Computed values

compound; symmetry; system; functional; remark; result; lab value
Y₂PdGe₂; P4/mbm; (100) slab, film thickness 10.1 Å; HSE; -; DOS within ~0.2 eV of EF 0.428 states/eV per atom; -
UB2C; Pmma; (001) surface, 12.2 Å film; GGA-PBEsol; -; surface energy 3.4 J m⁻²; -
Ba₂Cu₄Zn₅; C2/m; (001) slab, film thickness 18.7 Å; GGA-PBEsol; -; surface energy 0.8 J m⁻²; -
NiF3; R-3; -; vdW-DF; doubtful: it includes the strain energy of another functional's geometry; formation energy from the elements -1.8 eV atom⁻¹; -
Po₆Bi₄As₂Se₃; C2/m; -; r2SCAN+D3(BJ); -; "average distance between As and its 6 nearest neighbours 3.011 Å; average distance between Bi and its 6 nearest neighbours 3.080 Å"; -
CuSnSb; F4̄3m; (110) slab, film thickness 11.4 Å; TASK; -; work function φ 4.1 eV; -
V₂NAs; P6₃/mmc; Nb atom occupying a vanadium lattice site (Nb(V)), 1-in-16 replacement; GGA-PBEsol; -; DOS within ~0.4 eV of EF 0.737 states/eV per atom; -
ordered LaGa₀.₅Al₂.₅; Amm2; (010) slab, film thickness 13.2 Å; r²SCAN; -; "average nearest-neighbor distance ⟨dNN⟩ 2.836 Å; slab thickness between the outermost nuclei 12.65 Å; shortest interatomic distance 2.697 Å"; -
SrAu2AgZn2; P-3m1; (11-20) surface, 4.5 Å film; LDA; doubtful: it includes the strain energy of another functional's geometry; surface energy 1.3 J m⁻²; -
SnGe₃STe₃; Pm; -; SevenNet-l3i5 (machine-learned potential); -; formation energy from the elements -0.2 eV atom⁻¹; -
LiAg₃Br₄; I4̄2m; -; LDA; -; "computed widest band gap in the vicinity of the Fermi level 1.676 eV; computed highest occupied to lowest unoccupied eigenvalue gap 1.676 eV"; -
Ga₂Al₄AsSb₅; P3m1; -; GGA-PBEsol; -; "computed widest band gap in the vicinity of the Fermi level 0.228 eV; computed highest occupied to lowest unoccupied eigenvalue gap 0.228 eV"; -
MnRhTe; F4̄3m; (110) slab, film thickness 10.7 Å; GGA-PBEsol; -; "average nearest-neighbor distance ⟨dNN⟩ 2.559 Å; slab thickness between the outermost nuclei 8.871 Å; shortest interatomic distance 2.442 Å"; -
Ta₂NbGa₂; P4/mbm; -; GGA-PBEsol; -; bulk modulus 194 GPa; -
HfZr₇V₆Fe₆W₄; R3m; -; GGA-PBEsol; -; volume per atom 16 Å³/atom; -
Au2CuSn; R3m; Zn substituting for Au (11-fold site), 3.85% Zn; TM; doubtful; DOS within ~0.4 eV of EF 0.297 states/eV per atom; -
Ti₅Pt₃; P6₃/mcm; neutral Pt-on-Ti antisite (PtTi) (15-fold site), 32-atom host supercell; HSE; -; DOS within ~0.4 eV of EF 0.644 states/eV per atom; -
Cs2FeF6; P-3m1; (11-20) surface, 12.2 Å film; HSE; -; magnetic moment per atom 0.4 μB/atom; -
Y3Ir2In4; P-6; -; HSE; -; bulk modulus 93 GPa; -
Ag4Zn5; I4/mmm; (100) surface, 16.5 Å film; HSE; -; work function φ 4.0 eV; -
CaCu2Al; R-3m; (10-10) surface, 12.1 Å film; PET-OMat-S (machine-learned potential); -; surface energy 1.2 J m⁻²; -
L12 titanium trialuminide; Pm3̄m; Mo atom occupying an Al lattice site (MoAl), 1-in-24 replacement; HSE; -; ΔE_sub -0.3 eV; -
Pb3O4; Pbam; Co substituting for Pb (site 1 of 2), 1 in 12; r2SCAN0; -; "computed widest band gap in the vicinity of the Fermi level 2.037 eV; computed highest occupied to lowest unoccupied eigenvalue gap 2.037 eV; net spin magnetisation per cell 1 μB; highest spin magnetic moment among all atomic sites 1.438 μB"; undoped Pb3O4 (P42/mbc): band gap = 2.1 eV (powder, optical)
Mg₃CuAl₃Ge₂; P31m; neutral interstitial Mg (Mgᵢ), 27-atom host supercell; r²SCAN; -; DOS within ~0.4 eV of EF 0.236 states/eV per atom; -
Nb₃ON₂; P4/mmm; -; GGA-PBEsol; doubtful: the cell and its end members may not have kept one structure; enthalpy of mixing ΔH_mix from the Pm3̄m end members NbO and NbN -83.89 meV atom⁻¹; -
CuAl₇; P1; neutral missing Al atom (VAl) (next to 10 Al and 2 Cu), 32-atom host supercell; r2SCAN+D4; -; DOS within ~0.4 eV of EF 0.333 states/eV per atom; -
AcZn₂VN₄; I4̄2m; (100) slab, film thickness 5.3 Å; r²SCAN; -; surface energy 1.2 J m⁻²; -
Pt4ZnAl3; I4/mmm; -; sX-LDA; -; DOS within ~0.2 eV of EF 0.374 states/eV per atom; -
Nb3V2C2N3; P3m1; Zr substituting for Nb (site 1 of 3), 1 in 12; BEEF-vdW; -; DOS within ~0.4 eV of EF 0.559 states/eV per atom; -
molybdenum ditelluride; P6̄m2; -; LDA; -; "computed widest band gap in the vicinity of the Fermi level 0.692 eV; computed highest occupied to lowest unoccupied eigenvalue gap 0.692 eV"; MoTe2 (phase not stated): band gap = 1.0 eV (bulk)
Y₂Pd₂Ga; P4/mbm; neutral Pd-on-Ga antisite (PdGa), 30-atom host supercell; GGA-PBEsol; -; DOS within ~0.4 eV of EF 0.578 states/eV per atom; -
Ag₃Cu₂Al₃; P3m1; neutral missing Cu atom (VCu) (next to 3 Al and 9 Cu), relative to the pure elements, supercell of 32 atoms; r²SCAN; -; defect formation energy 0.8 eV; -